We ran rVV10 on Fe_Co in H2CoO2 (C2/m) (1/10 substitution) and found that its total spin magnetic moment of the cell is 1 Bohr magnetons and its largest atomic spin magnetic moment is 3.472 Bohr magnetons.
When a (001)-oriented surface of ruthenarsenite (RuAs) (9.5 Å thick layer) is calculated with SevenNet-l3i5 (machine-learned potential), the γ_surf is 1.04 J m⁻².
We ran LDA on F_O (site 3 of 3) in SbPO5 (C2/c) (1/20 substitution) and found that its total spin magnetic moment of the cell is 0.926 Bohr magnetons and its largest atomic spin magnetic moment is 0.133 Bohr magnetons.
When vanadium incorporated on the W sublattice in tungsten molybdenum boride WMoB4 (P-6m2) (doped with 16.7% vanadium) is calculated with RPBE, the DOS near EF (about ±0.4 eV) is 0.287 states/eV per atom.
We ran r²SCAN on Hf3Nb5C5N3 (Amm2) and found that its average distance from C to its 6 nearest neighbors is 2.246 angstrom.
When As_Se in a sheet of WSeTe (1/12 substitution) is calculated with r²SCAN (remark: doubtful: a missing or small moment may come from starting with too little spin, or none), the calculated energy gap between occupied and unoccupied states is 0.000 eV.
When a (110)-oriented CsCl-type CoAl surface (6.0 Å thick layer) is calculated with PBE, the work function Φ is 4.80 eV.
We ran PET-OMat-S (machine-learned potential) on the zirconium titanium silicide ZrTiSi4 (C2/m) and found that its volume per atom is 15.7 Å³ per atom.
When a nanosheet of zirconium tin selenide ZrSnSe4 (P2/m) (2-layer) is calculated with WC, the DOS near EF (about ±0.2 eV) is 0.241 states/eV per atom.
When Cu2GaAlO4 (Pnnm) is calculated with MACE-MPA-0+D3(BJ) (machine-learned potential), the arithmetic mean of the Voigt and Reuss shear moduli is 62.90 GPa, the polycrystalline Young's modulus (Hill) is 166.9 GPa, the maximum phonon frequency at Γ (simulation cell) is 731.4 cm⁻¹, the ν (Hill average) is 0.327, the vL (polycrystal) is 6.589 km/s and the S-wave velocity of the polycrystalline material is 3.343 km/s.
We ran rev-vdW-DF2 on a nanosheet of PAsO4 (Pnma) (2-layer) (remark: doubtful) and found that its orientationally averaged effective hole mass (harmonic average) is 5.082 m_0.
When a (100)-oriented intermetallic Hf4PdCd surface (C2/m) (5.9 Å thick layer) is calculated with r²SCAN, the calculated electronic band gap is 0.00 eV.
As measured, Cs2O (R-3m) has an electron affinity of 0.6 eV (approximate). We ran PBE+D3(BJ) on a (11-20)-oriented surface of cesium oxide Cs2O (R-3m) (10.7 Å thick layer) and found that its E_vac − E_CBM is 1.56 eV.
We ran PBEsol on a (11-20)-oriented In4GaP3As2 surface (R3m) (8.3 Å thick layer) and found that its average nearest-neighbour interatomic distance is 2.501 angstrom, its geometric slab thickness excluding atomic radii is 7.155 angstrom and its shortest interatomic distance d_min is 2.349 angstrom.
When In2Al2AsP2Sb (Pm) is calculated with r²SCAN, the maximum phonon frequency at Γ (simulation cell) is 403.5 cm⁻¹ and the formation energy referenced to the Amm2 phases of In2Al2P3Sb and In2Al2As3Sb is 4.915 meV atom⁻¹.
We ran PBEsol on Sb_Bi⁰ in Ge2BiSbTe5 (Cm) (36-atom supercell) and found that its average outward movement of the atoms coordinating the defect site is -0.047 angstrom and its maximum change in position of a host atom is 0.069 angstrom.
We ran r²SCAN on Co substituting for Pd in PdCd3 (Pm-3m) (1 in 8) and found that its DOS near EF (about ±0.4 eV) is 0.319 states/eV per atom and its spin polarization ratio near the Fermi energy is -3.88 %.
When WS2 (R3m) is measured, the volume is 17.74 Å³/atom (diffraction). We ran PET-OMat-S+D3(BJ) (machine-learned potential) on 3R-WS2 (R3m) and found that its volume per atom is 17.6 Å³ per atom.
When V_Al⁰ (site 1 of 4) in Al4N2SbP (Pm) (32-atom supercell, referenced to the pure elements) is calculated with PBEsol (remark: doubtful: it includes the strain energy of another functional's geometry), the formation energy E_f is 0.96 eV.
When Nb3CN2 (P-6m2) is calculated with r²SCAN, the DOS near EF (about ±0.4 eV) is 0.378 states/eV per atom.
We ran PBEsol on the (010) surface of IrWO5 (Amm2) (9.8 Å film) and found that its DOS near EF (about ±0.2 eV) is 0.267 states/eV per atom.
In the lab, PdSn (Pnma) shows a volume of 18.74 Å³/atom (diffraction). We ran rev-vdW-DF2 on intermetallic PdSn (Pnma) and found that its volume per atom is 20.4 Å³ per atom.
Experiment gives SiO2 (amorphous) an ionisation energy of 9.4 eV. When the (110) surface of orthorhombic tridymite (SiO2) (C2221) (8.8 Å film) is calculated with PBEsol, the E_vac − E_VBM is 7.19 eV.
When a nanosheet of β-ZrNCl (2-layer) is calculated with r²SCAN+D3(BJ), the orientationally averaged effective hole mass (harmonic average) is 1.399 m_0.
We ran LDA on Hf substituting for Sc in O3-NaScO2 (R-3m) (1 in 7) (remark: doubtful) and found that its total spin magnetic moment of the cell is 0.331 Bohr magnetons and its largest atomic spin magnetic moment is 0.033 Bohr magnetons.
We ran r²SCAN+D3(BJ) on Sn_Sb in In3As2Sb (I-4m2) (1/5 substitution) (remark: doubtful: it includes the strain energy of another functional's geometry) and found that its substitution energy is 1.05 eV.
When P_N in a sheet of Y2BNBr2 (1/4 substitution) is calculated with PBE (remark: doubtful), the work function Φ is 4.49 eV.
When a (001)-oriented B20 CoGe surface (P2_13) (6.9 Å thick layer) is calculated with r²SCAN, the γ_surf is 1.17 J m⁻².
When a (001)-oriented MgGeO2 surface (Pnma) (5.0 Å thick layer) is calculated with PBEsol, the calculated electronic band gap is 2.94 eV.
We ran PBEsol on the (11-20) surface of NbGaC2 (P-3m1) (5.3 Å film) and found that its work function Φ is 4.58 eV.
We ran r²SCAN on a (111)-oriented CaF2-type CoSi2 surface (18.4 Å thick layer) and found that its γ_surf is 1.71 J m⁻².
When a (001)-oriented surface of tantalum tungsten silicide Ta2WSi6 (C222) (6.6 Å thick layer) is calculated with PBEsol (remark: doubtful: it includes the strain energy of another functional's geometry), the γ_surf is 2.61 J m⁻².